First-principles data

We ran r2SCAN+rVV10 on trigonal ordered In0.5Ga0.5N (P3m1, no. 156) (lattice parameters set to InAlN2 values) and found that its calculated minimum direct band gap is 0.778 eV. In experiments on In0.5Ga0.5N (alloy, wurtzite, P63mc), the band gap is 1.75 eV (film, 295 K, optical absorption).